| compound | symmetry | case | functional | remark | result | experiment |
|---|---|---|---|---|---|---|
| lanthanum aluminate | Imma, orthorhombic | - | GW (G0W0 from PBE) | - | calculated band gap 5.30 eV | LaAlO3 (R-3c): band gap = 5.6 eV (single crystal, optical measurement) |
| bcc molybdenum | - | - | DFT (PBE) | - | DOS within ~0.2 eV of E_F 0.615 states/eV per atom; Fermi-surface average of v_F 8.061 10⁵ m/s | - |
| TaSnPtS6 | P3m1, trigonal | at 2 GPa | rev-vdW-DF2 | - | mean atomic volume 19.4 Å³ per atom | - |
| AlBNP | P-6m2, hexagonal | +1.5% biaxial strain in the (0001) plane, other dimensions held | HSE06@PBE | - | calculated band gap 1.28 eV | - |
| B20 manganese monosilicide | P2_13, cubic | +0.5% biaxial strain in the (001) plane | DFT (PBEsol) | - | mass per unit volume 6.126 g/cm³; average distance from each atom to its closest neighbor 2.264 angstrom; shortest center-to-vertex distance in the Si coordination polyhedron 2.264 angstrom; distance from silicon to the furthest atom in its first coordination sphere 2.777 angstrom; lattice strain perpendicular to the (001) planes -0.262 % | unstrained MnSi (P213): density = 5.82 g/cm³ |
| CdNiO2 | P3m1, trigonal | on the lattice of CdZnO2 | DFT (LDA) | doubtful | DOS within ~0.2 eV of E_F 0.578 states/eV per atom; spin polarisation in the vicinity of the Fermi level -80.04 % | - |
| wurtzite zinc sulfide | - | - | HSE06@PBE | - | calculated band gap 3.21 eV | band gap = 3.91 eV (2H, 2 K, gap at Gamma) |
| sodium nitrite | Imm2, orthorhombic | +1.6% uniaxial strain along [010] | DFT (PBE) | - | softest optical mode frequency at q = 0 (negative if unstable) 124.0 cm-1 | - |
| Mo2S3Se | P2_1/m, monoclinic | - | GFN1-xTB (tight binding) | doubtful: it relaxed to a cell whose proportions differ from the given one's by over 8% | directionally averaged hole effective mass (harmonic mean) 1.085 m0 | - |
| Re2SSe3 | - | two-dimensional (2D) nanosheet | DFT (r2SCAN) | - | average distance from each atom to its closest neighbor 2.445 angstrom; thickness d from the bottommost to the topmost atom 3.504 angstrom; lattice parameter a 3.129 angstrom; cell length b 5.890 angstrom; mean distance between the rhenium site and the 6 closest atoms 2.505 angstrom | - |
| Co5Pd3 | Pm, monoclinic | - | SevenNet-l3i5 (machine-learned potential) | - | softest optical mode frequency at q = 0 (negative if unstable) 50.77 cm-1 | - |
| SnSi4C5 | I-4, tetragonal | - | DFT (PBEsol) | doubtful | conduction-band effective mass 0.31 m0 | - |
| PbHgSeTe | R3m, rhombohedral | - | DFT (PBE) | - | ΔE_f -0.25 eV per atom | - |
| Sr2BiNbO6 | P4/mmm, tetragonal | - | MACE-MPA-0 (machine-learned potential) | without LO-TO splitting | highest Γ-point phonon frequency 681 cm-1 | - |
| Ge7C | Amm2 | - | DFT (r2SCAN) | - | ΔE_f 0.33 eV per atom | - |
| RhAl3Cu2 | P4mm, tetragonal | at 1.5 GPa | SCAN | - | DOS within ~0.2 eV of E_F 0.346 states/eV per atom | - |
| Ga2CO | P-6m2, hexagonal | - | DFT (LDA) | - | mean atomic volume 11.3 Å³ per atom | - |
| θ-TaN | P-6m2 | - | SCAN | doubtful: it includes the strain energy of another functional's geometry | ΔE_f -1.29 eV per atom | TaN (phase not stated): formation enthalpy = -250.8 kJ/mol (298.15 K) |
| tantalum pentoxide | Cmmm, orthorhombic | +1% biaxial strain in the (100) plane, other dimensions held | DFT (r2SCAN) | doubtful | conduction-band effective mass 0.44 m0 | - |
| H2CdO2 | P-3m1, trigonal | - | DFT (LDA) | without LO-TO splitting | highest Γ-point phonon frequency 3544 cm-1 | highest zone-centre phonon = 3607 cm⁻¹ (powder, infrared absorption) |
| SrAl2SnO6 | I-42m | at 4 GPa | PET-MAD-S 1.6 (machine-learned potential) | - | mean atomic volume 10.1 Å³ per atom | - |
| carbon | - | two-dimensional (2D) nanosheet, +1% uniaxial strain in its plane, at right angles to a shortest lattice vector | rSCAN | - | work function φ 4.36 eV | - |
| Sc2SeTe2 | - | two-dimensional (2D) nanosheet | DFT (PBEsol) | - | conduction-band effective mass 0.50 m0 | - |
| Mg4SSeTe2 | Aem2 | - | PET-OMAD-S (machine-learned potential) | - | bulk modulus B_0 42 GPa | - |
| MnFeNi6 | P4/mmm | +0.5% biaxial strain in the (001) plane | DFT (PBEsol) | - | lattice strain perpendicular to the (001) planes -0.551 % | - |
| TiPBr | P-6m2, hexagonal | +1.5% biaxial strain in the (0001) plane | r²SCAN+rVV10 | - | mean atomic volume 23.7 Å³ per atom | - |
| InGaP2 | Pmn2_1, orthorhombic | +1% uniaxial strain along [100] | MACE-MPA-0+D3(BJ) (machine-learned potential) | - | strain energy 0.661 meV per atom; uniaxial stress (+ tensile, − compressive) 0.917 GPa | - |
| Ga2AlPAs2 | I-4m2, tetragonal | - | HSE06@PBE | - | calculated lowest direct bandgap 2.140 eV | - |
| wurtzite indium phosphide | P6_3mc, hexagonal | - | WC | - | G_VRH 31.99 GPa; Young's modulus (Voigt–Reuss–Hill average) 82.96 GPa; elastic modulus C11 114.1 GPa; elastic modulus C12 50.08 GPa; elastic modulus C13 37.70 GPa | InP (F-43m): shear modulus = 34 GPa, Young's modulus = 86 GPa |
| Cu2InGaTe4 | I-4, tetragonal | - | DFT (PBE) | - | mean atomic volume 29.8 Å³ per atom | - |
| ZrVSi2 | R-3m, rhombohedral | - | PBE+SOC | - | DOS within ~0.2 eV of E_F 0.842 states/eV per atom; Fermi-surface average of v_F 2.896 10⁵ m/s | - |
| InGa3B2P6 | P-4m2, tetragonal | - | DFT (PBE) | - | directionally averaged hole effective mass (harmonic mean) 0.250 m0 | - |